Calculated properties

When ordered Cd0.25Zn0.75Se0.25Te0.75 (P3m1) (under 3 GPa) is calculated with DFT (PBEsol) (remark: without LO-TO splitting), the highest Γ-point phonon frequency is 213 1/cm. We ran MACE-MPA-0 (machine-learned potential) on Zn5SeTe4 (R3m) and found that its volume is 28.6 Å3/atom. We ran DFT (PBEsol) on BaAl2ZrO6 (P4/mmm) and found that its volume is 10.5 Å3/atom. We ran DFT (PBEsol) on B2AlN3 (P3m1) and found that its theoretical VBM–CBM gap is 3.04 eV. When CdSnO3 (Cm) is calculated with DFT-LDA, the theoretical smallest valence-to-conduction band gap at the same k-point is 0.277 eV. Measurements on CdSnO3 (Pnma) find a band gap of 3.0 eV (powder). We ran DFT (PBE) on MnFe6Pt2Pd (P4mm) and found that its total magnetic moment per atom is 1.67 μB per atom. When KLaSn2O6 (P4/mmm) (started as P4/mmm) is calculated with PBE0@PBE, the theoretical smallest valence-to-conduction band gap at the same k-point is 4.499 eV. When Bi2O2Se (I4/mmm) is calculated with PET-OMAD-S (machine-learned potential), the bulk modulus B_0 is 84 GPa.